Calculated properties

According to r2SCAN with the RPA's correction, the neutral V_N defect in B3C3N2 (P-6m2) has a formation energy of a neutral N vacancy including the random phase approximation correction of 6.86 eV. At the r2SCAN level, BiGaO4 (P2/c) shows a theoretical electronic band gap of 0.2 eV. According to r2SCAN, Co3GeSi5 (P-3m1) has a magnetization M of 0.0 Bohr magnetons per atom. According to r2SCAN, WN (Pm-3m) has a resistivity × mean free path (ρλ) of 12.0 10⁻¹⁶ Ω m², a best-axis resistivity scaling figure of merit ρ0 × λ of 12.0 10⁻¹⁶ Ω m², a (ρλ)_max (worst axis) of 12.0 10⁻¹⁶ Ω m² and a net transport spin polarization along the majority-spin direction of 0.00 %. According to r2SCAN, Sc2Ge2O7 (P41212) has a mass density of 4.54 g/cm3, an energy relative to competing phases of 26 meV per atom and an atomisation energy per atom of 5.99 eV/atom. According to an optimally tuned hybrid, Mg2Al2Si6C7O3 (P-3m1) has a theoretical electronic band gap of 2.6 eV. According to r2SCAN, Ni2PtGa3 (P-3m1) (no spin) has a volume per atom of 13 A^3/atom. According to r2SCAN, Lu4Ni3Si3I (P63/mmc) has a magnetization M of 0.0 Bohr magnetons per atom. At the r2SCAN+rVV10 level, Ti4Nb2AgHg (Pmmm) (remark: the magnetic order is undecided) shows a maximum local moment m_max of 0.34 μ_B, a μ_0M_s of 0.00 T, a magnitude of the spin polarization at the Fermi level of 0.00 % and an E(lowest non-FM order) − E(FM) of -4 meV per magnetic atom. According to r2SCAN, Co2Rh (C2/m) has a formation energy from the elements of 0.0 eV/atom. At the r2SCAN+rVV10 level, a (110) slab of LiPd2ScTe2 (I-42d) shows a surface energy γ of 1.0 J m⁻². At the HSE06 level, Sr3WO6 (P21/c) shows a theoretical minimum direct band gap of 4.74 eV. At the r2SCAN+rVV10 level, CaMgSe2 (R-3m) shows a magnetization M of 0.0 Bohr magnetons per atom. At the an optimally tuned hybrid with spin-orbit coupling level, ZnSc2Se4 (Fd-3m) shows a theoretical electronic band gap of 1.3 eV. In experiments on it, the band gap is 1.33 eV (powder, band-to-band photoluminescence peak). At the r2SCAN level, Cu4Al3Te7 (Imm2) shows a G-modulus of 23 GPa and an elastic modulus of 60 GPa. According to RPBE, LiMg2IrAg2 (P-3m1) (remark: +2.50 eV on another face) has a DFT-RPBE adsorption energy E_ads of C of 3.19 eV.